DFT results

Ni3 Sb4 Zr3 (space group I-43d) by r2SCAN meta-GGA → lattice parameter along the a axis 9.093 Å, density 8.277 g/cm³, average distance from each atom to its closest neighbor 2.608 Å, min. Zr–1NN distance 2.784 Å, maximum distance from Zr to its first-shell neighbors 3.168 Å; vs measured: a = 9.062 Å (295 K, diffraction)
Cd2 Mg1 O4 Zn1 (space group P3m1), (10-10) biaxial strain, ε = +2.4% by SevenNet-l3i5 (machine-learned potential) → energy relative to the unstrained structure 7.539 meV atom⁻¹, average in-plane stress (σxx + σyy)/2 (tensile > 0) 3.434 GPa
ordered MoS0.5Se1.5, nanosheet, in-plane uniaxial ε = +1%, ⊥ shortest lattice translation by PBE+rVV10L (remark: doubtful) → E_vac − E_VBM 5.3 eV
Al3 As6 Bi1 Ga4 (space group I-4m2) by r2SCAN meta-GGA (remark: doubtful: it includes the strain energy of another functional's geometry) → formation energy from the elements -0.4 eV/atom
Li2 Nb1 P1 S6 (space group R3), [1-100] axis strained uniaxially by +2% by PBE+D3(BJ) → cell volume per atom 20 Å3/atom
Co3 Ge1 Ni1 Si3 (space group R3) by PW91 → D(E) averaged from about 0.2 eV below to about 0.2 eV above EF 0.408 states/eV per atom
Co6 Nb1 W1 (space group P4/mmm) by DFT (PBEsol) → D(E) averaged from about 0.2 eV below to about 0.2 eV above EF 0.964 states/eV per atom
Zn2HgS2Se (space group Cm) by DFT-LDA → cell volume per atom 21 Å3/atom
Cs1 Sb2 Se6 (space group Fd-3m) by r2SCAN meta-GGA → calculated band gap Eg 0.0 eV
In1 N3 Sc1 Y1 (space group Imm2), (001) biaxial strain, ε = -1.6% by DFT (PBEsol) → lattice parameter along the a axis 3.252 Å, lattice constant b 4.611 Å, c-axis lattice parameter 9.908 Å, density 6.500 g/cm³, average distance from each atom to its closest neighbor 2.267 Å, min. Y–1NN distance 2.310 Å
N2 Nb1 Ti1 (space group I4_1/amd) by DFT (PBEsol) → lattice parameter along the a axis 4.300 Å, c-axis lattice parameter 8.594 Å, density 7.056 g/cm³, average distance from each atom to its closest neighbor 2.117 Å
Cu1 O4 Sm1 Y1 (space group I4mm) by MACE-MPA-0 (machine-learned potential) → bulk elastic modulus 146 GPa
Al1 As3 Ga2 (space group I-4m2), (001) biaxial strain, ε = +3% by GW (G0W0 from PBE) → calculated band gap Eg 0.9 eV
wurtzite aluminium nitride (space group P6_3mc), (11-20) biaxial strain, ε = +1.6% by PBE+D3 (remark: without LO-TO splitting) → highest-frequency Γ mode without LO–TO splitting 703 cm-1; vs measured: AlN (F-43m): highest zone-centre phonon 646 cm⁻¹ (film, infrared spectroscopic ellipsometry)
Ge1 Mn1 Ni2 (space group Fm-3m), lattice fixed to that of Ni2MnSn by DFT (PBE) → lowest zone-centre optic mode frequency (negative when imaginary) 76.04 cm-1
ordered Sn0.125Si0.375Ge0.5 (space group Amm2), -3% (010) biaxial strain, out-of-plane dimension fixed by DFT (PBE) → energy relative to the unstrained structure 22.39 meV atom⁻¹, average in-plane stress (σxx + σyy)/2 (tensile > 0) -5.390 GPa
Mg1 N4 Si2 Zn1 (space group Pc), +2% (001) biaxial strain, out-of-plane dimension fixed by PBE+D3 → calculated band gap Eg 3.2 eV
Cs4 F1 P1 (space group Pmn2_1), (001) biaxial strain, ε = +3% by DFT (PBEsol) → cell volume per atom 46 Å3/atom
ordered InSe0.5S0.5 (space group R3m) by SevenNet-0+D3(BJ) (machine-learned potential) → elastic constant C44 8.38 GPa
WMo (space group Cmmm), +3% biaxial strain in the (010) plane by CHGNet 0.3.0 (machine-learned potential) → energy relative to the unstrained structure 24.16 meV atom⁻¹, average in-plane stress (σxx + σyy)/2 (tensile > 0) 7.441 GPa
ordered Na0.75Li0.25S (space group P3m1), +2% (0001) biaxial strain, out-of-plane dimension fixed by DFT-LDA → calculated band gap Eg 1.2 eV
Ge2 Ni1 Pt1 (space group P2_1/m) by MS2 → calculated band gap Eg 0.0 eV
O6 Pb2 Sn1 Zr1 (space group Pmm2), [100] axis strained uniaxially by +0.75% by r2SCAN meta-GGA → maximum distance from Zr to its first-shell neighbors 2.157 Å, ⟨ε⊥⟩ -0.192 %
Hf1 Pt1 S4 (space group P2/m), [001] axis strained uniaxially by +1.6% by DFT-LDA (remark: doubtful) → hole conductivity effective mass (directional harmonic mean) 0.615 m_0